monoclinic In2N7Sc5 (space group C2/m, #12) / GGA-PBEsol / smallest first-neighbour distance of scandium 2.204 Å / longest center-to-vertex distance in the Sc coordination polyhedron 2.269 Å
Sc2P2SeS3Te2, sheet / GGA-PBEsol (remark: doubtful) / electron affinity χ 5.15 eV
Sn2Si5C2Ge5 (space group R3m) / PET-MAD-S 1.6 (machine-learned potential) (remark: without LO-TO splitting) / highest optical phonon frequency at Γ 756 1/cm
orthorhombic Au2Cl3P3Ta2 (space group Amm2, #38) / GGA-PBE / electronic density of states near the Fermi level (within about 0.2 eV) 0.396 states/eV per atom
rock-salt boron nitride / GGA-PBE / E_form 0.56 eV per atom; vs observed: BN (hexagonal (graphite-like), P63/mmc): formation enthalpy = -254 kJ/mol
Ga4AlN5 (space group R-3m) / PET-MAD-S 1.6 (machine-learned potential) / E_form -0.46 eV per atom
rhombohedral BiSbTe3 (space group R3m, #160), -1.5% biaxial strain in the (0001) plane / PBE+D3(BJ) / perpendicular strain ε⊥ along the (0001) normal 1.641 %
Mo3SnSe8 (space group Pmm2) / GFN1-xTB (tight binding) (remark: doubtful: it relaxed to a cell whose proportions differ from the given one's by over 8%) / electronic density of states near the Fermi level (within about 0.4 eV) 0.309 states/eV per atom
zinc-blende mercury(II) selenide, at 1 GPa / Stillinger-Weber (force field) (remark: without LO-TO splitting) / highest optical phonon frequency at Γ 220 1/cm; vs observed: HgSe (F-43m) at ambient pressure: highest zone-centre phonon = 133 cm⁻¹ (90 K, Raman scattering)
hexagonal Ba3H6N2Se12Sr (space group P-6, #174), at 4 GPa / r²SCAN / mean atomic volume 21.3 A^3/atom
spinel magnesium gallium oxide, -3% biaxial strain in the (001) plane / LDA / conduction-band effective mass 0.30 mₑ
monoclinic BaPbS4Sn2 (space group C2/m, #12), +1.5% biaxial strain in the (010) plane, other dimensions held / GGA-PBEsol / elastic strain energy 3.635 meV/atom / mean in-plane stress σ∥ (positive = tensile) 1.462 GPa
trigonal AgB2C2Li (space group P-3m1, #164) / PBE+D3 / electronic density of states near the Fermi level (within about 0.2 eV) 0.085 states/eV per atom
monoclinic Ge2PdPt3Si2 (space group Pm, #6) / GGA-PBE / E_form -0.54 eV per atom
orthorhombic Ni2Pd (space group Immm, #71), +1.5% uniaxial strain along [001] / AM05 / electronic density of states near the Fermi level (within about 0.2 eV) 1.766 states/eV per atom / Fermi velocity averaged over the Fermi surface 2.220 10⁵ m/s / electron spin polarization in an energy window around EF -82.46 % / largest atomic spin magnetic moment 0.751 Bohr magnetons
GeSi3 (space group P3m1) / PET-MAD-S 1.6 (machine-learned potential) / wavenumber of the lowest-lying optical phonon at the Brillouin zone centre (negative if imaginary) 68.67 1/cm